First-principles data

compound	space group	theory	volume per atom [Å³ per atom]	measured
wurtzite CdTe	P63mc	MACE-MPA-0+D3(BJ) (machine-learned potential)	35.1	CdTe (F-43m): volume = 34.01 Å³/atom (diffraction)